Computed values

[r²SCAN+U] Cr2Ti2O7 in #14: volume = 10.2 Å³/atom
[r2SCAN] ScRhTe in F-43m: volume = 20.6 Å³/atom
[r2SCAN] MnFe3N4 in #215: volume = 10.9 Å³/atom
[r2SCAN] Y2Mg2B2N5Cl in #166: volume = 13.9 Å³/atom
[r2SCAN] In4Nb7Mo5O24 in #11: volume = 15.1 Å³/atom
[HSE06] BIBO (BiB3O6): volume = 11.9 Å³/atom; vs expt.: volume 11.13 Å³/atom (diffraction)
[r2SCAN] Ti6RhGa in #123: volume = 16.1 Å³/atom
[r2SCAN] InBF4 in #62: volume = 15.4 Å³/atom; vs expt.: volume 16.09 Å³/atom (diffraction)